{"formula": "Bi2ScS4I", "sg": "C2/m", "xc": "HSE", "theoretical band gap [eV]": 2.48}
{"formula": "rhombohedral CdGa4P4S", "sg": "R3m, No. 160", "case": "+0.75% biaxial strain in the (10-10) plane", "xc": "HSE", "theoretical band gap [eV]": 2.29}
{"formula": "monoclinic PoSe2", "sg": "C2/m, No. 12", "xc": "RS-DDH", "theoretical band gap [eV]": 0.77}
{"formula": "rhombohedral Ga2Mo3Ru3", "sg": "R3m, No. 160", "xc": "optB88-vdW", "theoretical band gap [eV]": 0.00}
{"formula": "rhombohedral C3LuN6Sc", "sg": "R3, No. 146", "xc": "HSE", "theoretical band gap [eV]": 4.57}
{"formula": "trigonal ordered Ga0.625Al0.375Te0.125Se0.875", "sg": "P3m1, No. 156", "case": "-2.25% biaxial strain in the (0001) plane", "xc": "LDA", "theoretical band gap [eV]": 0.18}
{"formula": "Pb3O4", "sg": "Pbam", "case": "+1% biaxial strain in the (001) plane", "xc": "HSE12s", "theoretical band gap [eV]": 2.11, "observed": "unstrained Pb3O4 (P42/mbc): band gap 2.1 eV (powder, optical)"}
{"formula": "La2Co4MgZn", "sg": "Amm2", "xc": "r²SCAN", "theoretical band gap [eV]": 0.00}
{"formula": "tetragonal OPRuY", "sg": "P4/nmm, No. 129", "case": "+1% biaxial strain in the (001) plane, other dimensions held", "xc": "GGA-PBEsol", "theoretical band gap [eV]": 0.00}
{"formula": "tetragonal ordered BaTa0.5Nb0.5O3", "sg": "P4/mmm, No. 123", "xc": "TPSS", "theoretical band gap [eV]": 0.00}
{"formula": "trigonal CoFe2", "sg": "P-3m1, No. 164", "xc": "PBEsol+DMFT", "theoretical band gap [eV]": 0.00}
{"formula": "CdHfF6", "sg": "Fm-3m", "xc": "r²SCANh", "theoretical band gap [eV]": 7.72}